compound & space group & system & theory & remark & result & experimental value \\
\hline
NbW3Se8 & Pmm2 & - & DFT (LDA) & doubtful: it includes the strain energy of another functional's geometry & E_form -0.7 eV/atom & - \\
TiSiSe4 & P2 & - & DFT-PBE & - & mean atomic volume 37 A^3/atom & - \\
SnGe7Si2 & R3m & under biaxial strain of +1.5% in the (0001) plane & PET-OMat-S (machine-learned potential) & - & mean atomic volume 25 A^3/atom & - \\
Ti3Co3GeSi2 & P-62m & - & SevenNet-0 (machine-learned potential) & without LO-TO splitting & maximum zone-center phonon frequency (no LO-TO splitting) 361 cm-1 & - \\
Ge2SbGaTe5 & P3m1 & under biaxial strain of -1.5% in the (0001) plane & rev-vdW-DF2 & - & ε_zz (z normal to the (0001) plane) 1.634 % & - \\
TiWO5 & I4mm & - & RPBE & doubtful & CBM effective mass 0.39 m₀ & - \\
WMoS4 & - & atomically thin sheet, -1% in-plane biaxial strain & SevenNet-l3i5 (machine-learned potential) & - & E_strained − E_unstrained 3.133 meV atom⁻¹; average in-plane stress (tensile positive) -1.750 N/m & - \\
Ag2Nb3S6Te & Amm2 & - & WC & - & DOS within ~0.4 eV of E_F 0.389 states/eV per atom & - \\
CSi3O8 & C2/m & - & DFT (r2SCAN) & - & mean atomic volume 8 A^3/atom & - \\
CsTlBrF2 & Imm2 & under uniaxial strain of +2% in the [001] direction, other dimensions fixed & MACE-MPA-0+D3(BJ) (machine-learned potential) & - & E_strained − E_unstrained 0.705 meV atom⁻¹; uniaxial stress (tension positive) 0.395 GPa & - \\
InGaN2 & Cm & - & HSE06@PBE & - & calculated minimum vertical band gap 1.663 eV & In0.5Ga0.5N (alloy, wurtzite, P63mc): band gap = 1.75 eV (film, 295 K, optical absorption) \\
TaNbN2 & P-6m2 & - & RPBE & - & calculated band gap 0.0 eV & - \\